Simulation summary

According to DFT-r2SCAN, As on the N site (site 2 of 2) in beta-germanium nitride (on 1 of 24 sublattice sites) has a lattice parameter a of 8.172 Å, a c-axis lattice parameter of 3.093 Å, an average of the 3 shortest interatomic distances from the doping site of 2.241 Å and a volume change per atom of 3.354 %.
At the DFT-r2SCAN level, HfCoP [Pnma, orthorhombic] shows a lattice parameter a of 6.239 Å, a b-axis length of 3.654 Å and a c-axis lattice parameter of 7.048 Å. As measured, it has a = 6.295, b = 3.668, c = 7.175 Å (on the paper's own axes).
According to DFT-r2SCAN, Al6P4AsSb [Pm] has a lattice parameter a of 6.892 Å, a b-axis length of 3.975 Å and a c-axis lattice parameter of 9.740 Å.
At the DFT-r2SCAN level, Sc2MoO6 [P42/mnm, tetragonal] shows a lattice parameter a of 4.753 Å and a c-axis lattice parameter of 9.308 Å.
According to DFT-HSE06, Sn on the In site in CsPbInCl6 [P312, trigonal] (16.7% Sn-doped) has a lattice parameter a of 7.231 Å, a c-axis lattice parameter of 7.547 Å, an average of the 6 shortest interatomic distances from the doping site of 2.631 Å and a volume change per atom of 0.470 %.
At the DFT-r2SCAN level, Mn substituting for Sb in Y8Sb3Te4S [R-3m] (1 in 6) shows a lattice parameter a of 8.586 Å, a c-axis lattice parameter of 21.40 Å, an average of the 6 shortest interatomic distances from the doping site of 2.649 Å and a volume change per atom of -0.388 %.
At the DFT-r2SCAN level, BaFeCoP2 [I-4m2] shows a lattice parameter a of 3.740 Å and a c-axis lattice parameter of 12.59 Å.
At the DFT-r2SCAN level, CsCl-type RuSi [Pm-3m] shows a lattice parameter a of 2.912 Å. In experiments on RuSi (Pm-3m), a = 2.9 Å (α, CsCl type).
According to DFT-HSE06, AgTlI2 [I4/mcm, tetragonal] has a lattice parameter a of 8.487 Å, a c-axis lattice parameter of 7.817 Å, a theoretical density of 6.678 g/cc, a mean nearest-neighbour distance of 3.090 Å and a shortest interatomic distance of 2.892 Å. When AgTlI2 (I4/mcm) is measured, a = 8.34, c = 7.66 Å (tetragonal, powder).
At the DFT-PBEsol level, Sb on the Pb site in Tl2Pb2Se3 [P-1, triclinic] (on 1 of 8 sublattice sites) shows a lattice parameter a of 4.235 Å, a b-axis length of 6.809 Å, a c-axis lattice parameter of 7.457 Å, an average of the 5 shortest interatomic distances from the doping site of 2.839 Å and a volume change per atom of -0.891 %.
According to DFT-PBEsol, Br on the Te site in HfTe4 [C2/c, monoclinic] (on 1 of 24 sublattice sites) has a lattice parameter a of 9.222 Å, a b-axis length of 9.240 Å, a c-axis lattice parameter of 7.082 Å, an average of the 3 shortest interatomic distances from the doping site of 2.912 Å and a volume change per atom of 0.586 %.
At the DFT-r2SCAN level, Pd substituting for Pb in rock-salt PbSe [Fm-3m] (1 in 16) shows a lattice parameter a of 6.117 Å, an average of the 6 shortest interatomic distances from the doping site of 2.866 Å and a volume change per atom of -3.145 %.
According to DFT-r2SCAN, Sr2AgAuO4 [C2/m, monoclinic] has a lattice parameter a of 7.261 Å, a b-axis length of 9.529 Å and a c-axis lattice parameter of 3.613 Å.
At the DFT-PBEsol level, IrCo3Ag3Cu [P-4m2] shows a lattice parameter a of 3.854 Å and a c-axis lattice parameter of 7.220 Å.
According to DFT-HSE06, Mg3SnSSe3 [Cm, monoclinic] has a lattice parameter a of 13.06 Å, a b-axis length of 3.913 Å, a c-axis lattice parameter of 6.835 Å, a theoretical density of 4.450 g/cc, a mean nearest-neighbour distance of 2.704 Å and a cell angle beta (conventional cell) of 100.3 deg.
At the DFT-r2SCAN level, La substituting for Y (11-fold site) in Y6GaBi2 [P31m] (1 in 18) shows a lattice parameter a of 8.346 Å, a c-axis lattice parameter of 4.335 Å, an average of the 11 shortest interatomic distances from the doping site of 3.530 Å and a volume change per atom of 0.762 %.
At the r2SCAN+rVV10 level, In on the Sn site in SnSb4Se7 [P21/m, monoclinic] (on 1 of 4 sublattice sites) shows a lattice parameter a of 11.64 Å, a b-axis length of 4.011 Å, a c-axis lattice parameter of 14.72 Å, an average of the 3 shortest interatomic distances from the doping site of 2.828 Å and a volume change per atom of -0.543 %.
According to DFT-r2SCAN, LaRu2AlO6 [Pmn21, orthorhombic] has a lattice parameter a of 7.643 Å, a b-axis length of 5.542 Å, a c-axis lattice parameter of 5.186 Å, a theoretical density of 7.015 g/cc, a mean nearest-neighbour distance of 1.980 Å and a shortest interatomic distance of 1.876 Å.
According to DFT-r2SCAN, F on the O site (site 3 of 8) in NbTi3O8 [Cm, monoclinic] (on 1 of 24 sublattice sites) has a lattice parameter a of 10.28 Å, a b-axis length of 3.861 Å, a c-axis lattice parameter of 7.762 Å, an average of the 3 shortest interatomic distances from the doping site of 2.105 Å and a volume change per atom of 0.790 %.
At the DFT-HSE06 level, ordered Sn0.5Ge0.5Si2N4 [I-4, tetragonal] shows a lattice parameter a of 6.635 Å and a c-axis lattice parameter of 6.740 Å.
According to DFT-r2SCAN, In on the Al site in Pd2Au2Al [I4/mmm, tetragonal] (on 1 of 5 sublattice sites) has a lattice parameter a of 2.989 Å, a c-axis lattice parameter of 17.79 Å, an average of the 8 shortest interatomic distances from the doping site of 2.678 Å and a volume change per atom of 1.874 %.
At the DFT-r2SCAN level, Al4NP2Sb [Pmm2] shows a lattice parameter a of 3.795 Å, a b-axis length of 3.822 Å, a c-axis lattice parameter of 10.53 Å, a theoretical density of 3.325 g/cc, a mean nearest-neighbour distance of 2.264 Å and an average distance from Sb to its 4 nearest neighbors of 2.572 Å.
According to DFT-PBEsol, Mg14NiSn [P-6m2] has a lattice parameter a of 6.236 Å and a c-axis lattice parameter of 10.01 Å.
At the DFT-PBEsol level, In on the Ge site in dicobalt germanide (Co2Ge) [P4/nmm, tetragonal] (on 1 of 8 sublattice sites) shows a lattice parameter a of 3.509 Å, a c-axis lattice parameter of 5.897 Å, an average of the 9 shortest interatomic distances from the doping site of 2.571 Å and a volume change per atom of 2.270 %.
According to DFT-r2SCAN, Cu on the Cd site in ordered Cd0.25Zn0.75Se [Cm, monoclinic] (on 1 of 4 sublattice sites) has a lattice parameter a of 15.09 Å, a b-axis length of 4.033 Å, a c-axis lattice parameter of 7.018 Å, an average of the 4 shortest interatomic distances from the doping site of 2.415 Å and a volume change per atom of -2.200 %.
According to DFT-r2SCAN, MgZr3Ti2 [P4/mmm] has a lattice parameter a of 3.052 Å and a c-axis lattice parameter of 13.70 Å.
According to DFT-PBEsol, a (100) thin film of La3PtTe2 (≈9-Å-thick layer, indices in the ordered crystal's lattice basis) has a lattice parameter a of 4.464 Å, a b-axis length of 18.60 Å, a mean nearest-neighbour distance of 2.966 Å and a separation of the outermost nuclei along the surface normal of 7.401 Å.
At the DFT-r2SCAN level, Ga3N2As [P3m1, trigonal] shows a lattice parameter a of 3.440 Å and a c-axis lattice parameter of 17.17 Å.
According to DFT-r2SCAN, Co on the Pd site (site 4 of 4) in Fe2Pd9Bi [P4/mmm, tetragonal] (on 1 of 18 sublattice sites) has a lattice parameter a of 3.940 Å, a c-axis lattice parameter of 11.77 Å, an average of the 12 shortest interatomic distances from the doping site of 2.776 Å and a volume change per atom of -0.809 %.
At the DFT-r2SCAN level, Sb on the S site (site 1 of 4) in AgHgPS4 [Pc, monoclinic] (on 1 of 16 sublattice sites) shows a lattice parameter a of 6.338 Å, a b-axis length of 6.661 Å, a c-axis lattice parameter of 9.834 Å, a d_avg (doped site to nearest atom) of 2.532 Å and a volume change per atom of 3.619 %.
According to DFT-r2SCAN, Ba substituting for La in LaSbO4 [C2/c] (1 in 8) has a lattice parameter a of 7.217 Å, a b-axis length of 11.43 Å, a c-axis lattice parameter of 5.114 Å, an average of the 8 shortest interatomic distances from the doping site of 2.678 Å and a volume change per atom of 1.594 %.
According to DFT-r2SCAN, S on the Te site in MgPd7Te2 [Fmmm, orthorhombic] (on 1 of 6 sublattice sites) has a lattice parameter a of 5.688 Å, a b-axis length of 5.689 Å, a c-axis lattice parameter of 21.65 Å, an average of the 8 shortest interatomic distances from the doping site of 2.540 Å and a volume change per atom of -2.008 %.